DFT results

crystal; symmetry; system; functional; computed direct band gap [eV]; experimental value
CsY2CAs; P4mm; +1% biaxial strain in the (001) plane; WC; 0.383; -
Sr2CaMoO6; #87; -; DFT-PBE; 2.252; Sr2CaMoO6 (P21/c): band gap 2.7 eV (powder, diffuse reflectance)
cubic KZnF3; -; -1% uniaxial strain along [001]; DFT-PBE; 5.665; -
α-Ga4GeO8; -; at 3 GPa; BLYP; 1.685; -